TbCd2 (P6/mmm): calculated and measured properties

### Volume
| source | value | notes |
|---|---|---|
| GGA-PBE | 24.79 Å³/atom | calculated |
| r²SCAN | 24.25 Å³/atom | calculated |
| measured | 23.96 Å³/atom | diffraction |